Computed values

Cu2CdSiTe4 in I-42m, at 4 GPa | PBEsol | average volume per atom: 25.7 Å³ per atom
Zn₅SeTe₄ in R3m | MACE-MPA-0 (machine-learned potential) | average volume per atom: 28.6 Å³ per atom
Ba₂ZrTiO₆ in P4/mmm | PBE | average volume per atom: 14.2 Å³ per atom
ScAlP₂ in P3m1, external pressure of 4 GPa | LDA | average volume per atom: 21.3 Å³ per atom
ZrSi₂ in Cmcm | vdW-DF | average volume per atom: 17.7 Å³ per atom; vs measured: volume = 16.71 Å³/atom (diffraction)
MgZn₃O₄ in P4̄3m | MACE-MPA-0 (machine-learned potential) | average volume per atom: 12.3 Å³ per atom
ScAlN2 in P4/mmm | LDA | average volume per atom: 9.7 Å³ per atom
Cu₂SnP₂Cl₂ in Fmm2 | PET-OMat-S (machine-learned potential) | average volume per atom: 22.6 Å³ per atom
Ba₂SrTi₃O₉ in Cmmm, -1.5% uniaxial deformation along [001] | MACE-MPA-0+D3(BJ) (machine-learned potential) | average volume per atom: 12.5 Å³ per atom
BaAg₂O₂ in I4₁/amd | PW91 | average volume per atom: 19.4 Å³ per atom
Au₂CuIn in Pmmm | PET-OMat-S (machine-learned potential) | average volume per atom: 17.5 Å³ per atom
Sn₆C₅Ge in Cm | PET-OMat-S (machine-learned potential) | average volume per atom: 18.3 Å³ per atom
LaYTi₂O₆ in P4/mmm, external pressure of 6 GPa | MACE-MPA-0 (machine-learned potential) | average volume per atom: 11.8 Å³ per atom
Zr₆NiTe₂ in P6̄2m, biaxially strained by +3.6% in the (0001) plane | RPBE | average volume per atom: 22.7 Å³ per atom
defect chalcopyrite CdIn₂Se₄ in I4̄ | r2SCAN | average volume per atom: 29.4 Å³ per atom
CsBrF in I4/mmm | PBEsol | average volume per atom: 29.9 Å³ per atom
YScAl₂O₆ in P3̄m1 | MACE-MPA-0 (machine-learned potential) | average volume per atom: 11.3 Å³ per atom
Sr₂OI₂ in Cmmm | PBEsol | average volume per atom: 30.4 Å³ per atom; vs measured: Sr2OI2 (Ibam): volume = 31.09 Å³/atom (173 K, diffraction)
Ga5AlP4As2 in P3m1, +0.8% uniaxial strain along [11-20] | PET-OMat-S (machine-learned potential) | average volume per atom: 22.3 Å³ per atom
GaAl2P3 in P3m1, -2.4% biaxial strain in the (0001) plane | PET-OMat-S+D3(BJ) (machine-learned potential) | average volume per atom: 19.5 Å³ per atom
Cu₃Cr₂MnO₆ in C2/m | PBE+U | average volume per atom: 11.7 Å³ per atom
CuCl in I4₁/amd, +1.6% uniaxial deformation along [100] | PET-MAD-S 1.6 (machine-learned potential) | average volume per atom: 20.9 Å³ per atom; vs measured: unstrained CuCl (P63mc): volume = 21.25 Å³/atom (diffraction)
simple cubic Bi in Pm3̄m | PBEsol | average volume per atom: 33.3 Å³ per atom; vs measured: Bi (R-3m): volume = 34.99 Å³/atom (4 K, diffraction)
Si3C5 in P-43m | GFN1-xTB (tight binding) | average volume per atom: 9.7 Å³ per atom